NaMg4V3O12 (I-42d): calculated and measured properties

Volume. Calculations give 11.31 Å³/atom with r2SCAN+U and 11.31 Å³/atom with r²SCAN. Experiment gives 11.45 Å³/atom (diffraction).